First-principles data

Al1 Ga2 In3 N6 (space group P3m1, #156), -1.5% [11$\bar{2}$0] uniaxial strain | PBEsol | atomic volume 13 A^3/atom
Ba1 Br1 Cl1 (space group P4/nmm, #129) | PBE | atomic volume 33 A^3/atom
Ag1 Ta3 W4 (space group Pm, #6), at p = 15 GPa | EAM (force field) | atomic volume 16 A^3/atom
Ni2 Si2 Y1 (space group I4/mmm, #139), +2.25% equibiaxial strain in (001) | PBEsol | atomic volume 15 A^3/atom; vs experiment: unstrained Ni2 Si2 Y1 (I4/mmm): volume 14.97 Å³/atom (diffraction)